Computed values

DFT-PBEsol run on AuCu2GeTe4 (space group I-42m, no. 121), +2% biaxial strain parallel to (001) finished: mean atomic volume = 27 Å3/atom
DFT-r2SCAN run on Sn5Si3 (space group P-4m2, no. 115) finished: DOS within ~0.2 eV of EF = 0.079 states/eV per atom, GH = 32.12 GPa, E_VRH = 81.07 GPa, elastic modulus C11 = 100.7 GPa, elastic modulus C12 = 30.49 GPa, elastic modulus C13 = 40.01 GPa
DFT-PBEsol run on Ba3Sr2CaO6 (space group C2, no. 5) finished: E_f = -2.7 eV atom⁻¹
DFT-r2SCAN run on GaSiO3 (space group P-31m), +0.75% shear strain between [1-100] and [0001] finished: calculated energy band gap = 4.5 eV
r2SCAN+D3(BJ) run on Bi2In2Sb2S9 (space group C2/m, no. 12) finished: mh* (harmonic average over directions) = 0.647 mₑ
PET-MAD-S 1.6 (machine-learned potential) run on alpha-Cr, +1% biaxial strain in (001), no Poisson relaxation finished: energy difference ΔE with respect to the unstrained lattice = 3.074 meV atom⁻¹, mean in-plane stress σ∥ (positive = tensile) = 4.164 GPa
DFT-HSE06 run on rhombohedral AgBiSe2, at 1.5 GPa finished: lattice constant a = 4.139 Å, length of lattice vector c = 19.63 Å, crystal density = 8.124 g/cc, mean NN distance = 2.879 Å, smallest first-neighbour distance of silver = 2.862 Å, maximum first-shell bond length around silver = 2.862 Å; vs experiment: AgBiSe2 (P-3m1) at ambient pressure: density = 7.95 g/cm³ (300 K, X-ray density); AgBiSe2 (R-3m) at ambient pressure: a = 4.165, c = 19.793 Å (diffraction)
DFT-r2SCAN run on KNiCl3 (space group Pm-3m, no. 221) (remark: not the ground state; doubtful) finished: incompressibility = 51 GPa